crystal  space group  system  method  remark  result  observed
FeCoHfSi2  I-4m2, tetragonal  Si_Co^{0}, 25-atom cell, from the pure elements  GGA-PBEsol  -  defect formation energy 1.69 eV  -
V3Mo5N8  P-6m2, hexagonal  In_Mo (site 1 of 3), 6.67% In  r2SCAN meta-GGA  -  near-Fermi-level density of states (DOS, window half-width ≈ 0.4 eV) 0.406 states/eV per atom  -
Y2Ni4SnGe3  P-4m2, tetragonal  Ge_i^{0}, 30-atom cell  HSE06 hybrid DFT  -  near-Fermi-level density of states (DOS, window half-width ≈ 0.4 eV) 0.362 states/eV per atom  -
niobium(II) sulfide  P-3m1, trigonal  Sn_Nb, 1 in 18  r2SCAN meta-GGA  -  substitutional energy 3.23 eV  -
MgCdHg3S5(11-20) surface  R3m, rhombohedral  8.3 Å film  PBEsol+D3  -  electron affinity χ 4.16 eV  -
Zn3Al2Zr3N8  Cm, monoclinic  Zn_i^{0}, 32-atom cell  r2SCAN meta-GGA  doubtful: the result may have an error that comes from the set-up or the analysis  maximum host-atom displacement Δr_max 1.960 angstrom  -
Sr4Ni4Sn2SiGe5  Cm, monoclinic  -  SevenNet-0 (machine-learned potential)  -  average volume per atom 21.2 Å3/atom  -
TiAl2  P63/mmc  (10-10) surface, 8.8 Å film  HSE06 hybrid DFT  -  calculated band gap 0.00 eV  -
CaPd2Zn2  P4/mbm, tetragonal  -  HSE06 hybrid DFT  -  near-Fermi-level density of states (DOS, window half-width ≈ 0.4 eV) 0.280 states/eV per atom  -
PtZn7  Fm-3m  neutral Zn-on-Pt antisite, 32-atom cell, Zn-rich  r2SCAN+rVV10  -  defect formation energy 0.41 eV  -
MnBi2S4  I41/amd, tetragonal  Cd_Bi, 1 in 8  GGA-PBEsol  -  calculated largest Eg near the Fermi energy 1.190 eV; calculated HOMO-LUMO gap 0.000 eV  -
URu2Si2  I4/mmm  (100) surface, 4.1 Å film  GGA-PBEsol  not the ground state  calculated band gap 0.00 eV  bulk URu2Si2 (I4/mmm): band gap = 0 eV (a metal, no gap)
Ca5NbN4F2  Amm2, orthorhombic  -  HSE06 hybrid DFT  -  near-Fermi-level density of states (DOS, window half-width ≈ 0.4 eV) 0.181 states/eV per atom  -
MgCo4Ge6  I-42m  (001) surface, 4.3 Å film  vdW-DF3-opt2  -  near-Fermi-level density of states (DOS, window half-width ≈ 0.2 eV) 0.901 states/eV per atom  -
Sc2HfRu3  P4/mmm  (101) surface, 9.1 Å film  HSE06 hybrid DFT  -  work function 3.58 eV  -
ZrNb2Si2C5  P3m1, trigonal  B_Si (site 2 of 2), 1 in 8  r2SCAN+SOC  -  near-Fermi-level density of states (DOS, window half-width ≈ 0.4 eV) 0.226 states/eV per atom  -
Cs2NiCl5  I4mm, tetragonal  -  DFT-LDA  -  average volume per atom 28.8 Å3/atom  -
LaYGeSe(11-20) surface  R3m, rhombohedral  4.2 Å film  HSE12s  -  calculated min. direct gap 0.974 eV  -
La6OsI10  P-1, triclinic  neutral Os-on-I antisite (site 4 of 5), 34-site supercell  HSE06 hybrid DFT  -  calculated largest Eg near the Fermi energy 0.648 eV; calculated HOMO-LUMO gap 0.648 eV; total spin moment per cell 1 μB; highest spin magnetic moment among all atomic sites 0.074 μB  -
V5B2Ge  Fmmm, orthorhombic  -  GGA-PBEsol  doubtful: it relaxed to a cell whose proportions differ from the given one's by over 8%  near-Fermi-level density of states (DOS, window half-width ≈ 0.4 eV) 0.473 states/eV per atom  -
ordered Cd0.25Zn0.75Te(11-20) surface  R3m, rhombohedral  8.7 Å film  HLE16  -  electron affinity χ 4.27 eV  -
Sc6FeSe2  P-62m  -  vdW-DF3-opt2  -  near-Fermi-level density of states (DOS, window half-width ≈ 0.2 eV) 1.081 states/eV per atom  -
Cr3Rh4(1 0 0) surface  I4/mmm, tetragonal  6.6 Å film  r2SCAN+rVV10  doubtful  net magnetic moment μ 0.58 Bohr magnetons per atom  -
Y2Cu2O5  C2/m, monoclinic  -  PBEsol+DMFT  -  largest screened d-shell local moment in the paramagnetic phase 0.566 μB; largest unscreened (instantaneous) d-shell local moment 0.873 μB; m*/m_band 5.986  -
Zn3V2O8  Cmce  Fe substituting for V, 1 in 4  WC  -  substitutional energy 5.89 eV  -
lithium scandium tetrafluoride(0 0 1) surface  I41/a, tetragonal  10.0 Å film  HSE06 hybrid DFT  -  VBM depth below vacuum 10.81 eV  -
Ta3MoS6Se2  Imm2, orthorhombic  Se_i^{0}, 24-atom cell, from the pure elements  SOGGA  doubtful: it includes the strain energy of another functional's geometry  defect formation energy 1.14 eV  -
NiAuZn3  P21/m  (010) surface, 7.3 Å film  vdW-DF-C09  -  near-Fermi-level density of states (DOS, window half-width ≈ 0.2 eV) 0.399 states/eV per atom  -
Hf2SiGe  P4/mmm  -  r2SCAN meta-GGA  -  average volume per atom 19.4 Å3/atom  -
LuFe2Si2(1 0 0) surface  I4/mmm, tetragonal  5.8 Å film  GGA-PBEsol  -  net magnetic moment μ 0.41 Bohr magnetons per atom  -
AuCu5(1 0 0) surface  Cmmm, orthorhombic  7.3 Å film  r2SCAN meta-GGA  -  calculated band gap 0.00 eV  -
RhPt3(1 1 0) surface  P4/mmm, tetragonal  7.8 Å film  DFT-LDA  doubtful: it includes the strain energy of another functional's geometry  E_surf 2.56 J/m²  -